formula, symmetry, system, functional, remark, result, expt.
ordered Sc₀.₂₅In₀.₂₅Al₀.₅N, I4̄, -, DFT-LDA, doubtful, reciprocal of the direction-averaged inverse hole effective mass 1.505 m_0, -
GaN, -, -1.5% biaxial strain in the (11-20) plane, SCAN, -, strain energy per atom 5.544 meV atom⁻¹; mean in-plane normal stress in the tension-positive convention -6.284 GPa, -
Cs₂CdSeSO₆, R3m, at 4.5 GPa, LAK, -, electron band mass 0.70 m_0, -
Sc₆InN₇, R3̄m, +1% biaxial strain in the (0001) plane, SevenNet-0 (machine-learned potential), -, strain energy per atom 2.640 meV atom⁻¹; mean in-plane normal stress in the tension-positive convention 3.603 GPa, -
3C-SiC, F-43m, "+3% biaxial strain in the (111) plane, other dimensions held", GLLB-SC, -, reciprocal of the direction-averaged inverse hole effective mass 0.647 m_0, "unstrained SiC (3C, F-43m): hole mass = 0.45 m_e"
Y₆CoBr₁₀, P1̄, -2% uniaxial strain along [100], GGA-PBEsol, "doubtful: the cells may differ in a second way, such as a distortion that only some of them made, so their differences needn't come from the stated change", magnetization M 0.03 μB per atom, -
ordered W₀.₅Mo₀.₅S₂, P6̄m2, -1.5% biaxial strain in the (0001) plane, PBE+D3(BJ), -, ε_⊥ (normal to the (0001) plane) 0.515 %, -
TaWS4, P-6m2, -, rev-vdW-DF2, -, bulk modulus B 60 GPa, -
FeCoAs₂, Pmn2₁, -2.4% biaxial strain in the (001) plane, PET-OMAD-S (machine-learned potential), -, cell volume per atom 12.6 A^3/atom, -
NaMgGa₈, C2/m, -, DFT-LDA, doubtful: it includes the strain energy of another functional's geometry, formation energy per atom -0.10 eV atom⁻¹, -
rock-salt YN, Fm-3m, -, LAK, -, cell volume per atom 15.0 A^3/atom, volume = 14.65 Å³/atom (diffraction)
PbMg₂SeTe₂, Imm2, -1% uniaxial strain along [010], r²SCAN, -, distance from Te to its farthest first-shell neighbor 3.121 Å; average transverse strain 0.385 %, -
Cu₂NiPbS₄, I4̄, -1.6% uniaxial strain along [001], DFT-LDA, -, D(E) averaged from about 0.2 eV below to about 0.2 eV above E_F 0.637 states/eV per atom, -
K5SnAs3, P21/c, -0.5% biaxial strain in the (001) plane, PET-OMat-S (machine-learned potential), -, cell volume per atom 33.8 A^3/atom, "unstrained K5SnAs3 (P21/c): volume = 32.29 Å³/atom (293 K, diffraction)"
hexagonal WSi₂, P6₂22, -, GGA-PBEsol, -, cell volume per atom 13.4 A^3/atom, WSi2 (I4/mmm): volume = 13.48 Å³/atom (diffraction)
ordered Cd₀.₅Hg₀.₅Se, P3m1, +0.75% uniaxial strain along [1-100], PET-OMat-S (machine-learned potential), -, cell volume per atom 30.5 A^3/atom, -